Simulation summary

Task: estimate the r²SCAN result for HfTi2VO8 in P2, no. 3 (+1.6% biaxial strain parallel to (010)).
Answer: maximum site-projected spin moment 0.765 μ_B

Q: What does PET-OMAD-S (machine-learned potential) give for TiSiTaC3 in Imm2, no. 44?
A: The volume per atom is 12.4 A^3/atom.

Q: What does GGA-PBE give for MgZn3O4 in Amm2, no. 38 (under uniaxial strain of +1% in the [100] direction)?
A: The theoretical lowest direct bandgap is 1.327 eV.
When Mg0.25Zn0.75O (alloy, wurtzite, P63mc) is measured, the band gap is 3.8 eV (film, 300 K, optical absorption).

Q: What does r²SCAN give for MgZnGe2O6 in R3, no. 146?
A: The conduction-band effective mass is 0.31 m0.

Q: What does GGA-PBE give for La2ScRuO6 in P4/mmm?
A: The theoretical electronic band gap is 0.00 eV.

Q: What does GGA-PBE give for Ga2AlAs3 in P3m1, no. 156?
A: The volume per atom is 23.9 A^3/atom.

Task: estimate the PET-OMat-S (machine-learned potential) result for SnGeSi2O8 in P1, no. 1 (+3% biaxial strain parallel to (001)).
Answer: energy relative to the unstrained structure 9.715 meV/atom and mean in-plane stress (negative in compression) 3.110 GPa

Q: What does r²SCAN give for AuSn2Sb2 in C222, no. 21 (uniaxially strained by -2.25% along [100], zero transverse strain)?
A: The density of states N(E) averaged over approximately E_F ± 0.2 eV is 0.435 states/eV per atom.

Task: estimate the GGA-PBEsol result for WMoN2 in Pmm2, no. 25.
Answer: density of states N(E) averaged over approximately E_F ± 0.2 eV 0.513 states/eV per atom

Task: estimate the MACE-MPA-0 (machine-learned potential) result for ZnSnSi2O7 in C2, no. 5.
Answer: volume per atom 11.7 A^3/atom

Task: estimate the LDA+U result for an atomically thin sheet of Mg2SnBr6.
Answer: electron affinity (EA) 3.83 eV

Task: estimate the LDA result for SrCaO2 in R-3m (-2.4% uniaxial strain along [0001]).
Answer: theoretical electronic band gap 3.15 eV

Q: What does SevenNet-0 (machine-learned potential) give for CuScSn2O6 in Amm2, no. 38?
A: The formation energy per atom is -1.58 eV/atom.

Q: What does SevenNet-l3i5 (machine-learned potential) give for ZrTa2Si6 in C222 (-2.4% biaxial strain in the (010) plane)?
A: The volume per atom is 14.9 A^3/atom.

Task: estimate the RPBE result for an atomically thin sheet of HfWS2Se2.
Answer: density of states N(E) averaged over approximately E_F ± 0.2 eV 0.534 states/eV per atom

Q: What does GGA-PBE give for MoCoCu2 in Amm2?
A: The longest Co bond length in the first coordination shell is 2.677 Å.

Task: estimate the HSE06@PBE result for Ge3Si7 in Cm, no. 8 (under uniaxial strain of -1.2% in the [100] direction).
Answer: theoretical electronic band gap 0.86 eV
Experimentally, Si0.7Ge0.3 (alloy, amorphous) has an optical gap of 1.55 eV (film, hydrogenated (a-Si1-xGex:H), glow discharge).

Q: What does r2SCAN+rVV10 give for AlB2N3 in Fmm2, no. 42?
A: The conduction-band effective mass is 0.64 m0.

Q: What does PBE+D3(BJ) give for hexagonal ZnTe in P6_3mc, no. 186?
A: The volume per atom is 28.5 A^3/atom.
As measured, it has a volume of 27.59 Å³/atom (diffraction).

Task: estimate the GGA-PBE result for AuBi4 in Ccce, no. 68 (using the AuSn4 cell parameters) (remark: doubtful).
Answer: density of states N(E) averaged over approximately E_F ± 0.2 eV 0.492 states/eV per atom

Q: What does r2SCAN+D3(BJ) give for WMoS2Se2 in P3m1, no. 156 (-4.5% biaxial strain parallel to (0001))?
A: The theoretical electronic band gap is 1.16 eV.
In experiments on WMoS2Se2 (alloy, P63/mmc), the optical gap is 1.74 eV (nanostructure, UV-Vis absorbance).

Q: What does GGA-PBEsol give for InGaZnO4 in Imma, no. 74?
A: The theoretical lowest direct bandgap is 1.595 eV.
Experimentally, InGaZnO4 (R-3m) has a band gap of 3.5 eV (single crystal).

Q: What does LDA give for a sheet of NbW2S6 (+2.4% uniaxial strain along a shortest lattice vector, other dimensions held)?
A: The WF is 6.03 eV.

Q: What does WC give for T′-Sm2CuO4?
A: The density of states N(E) averaged over approximately E_F ± 0.2 eV is 1.560 states/eV per atom, the spin polarisation near the Fermi level is 94.80 % and the maximum site-projected spin moment is 5.005 μ_B.
Measurements on it find an ordered moment of 0.37 μB (for Sm, roughly, by neutron diffraction).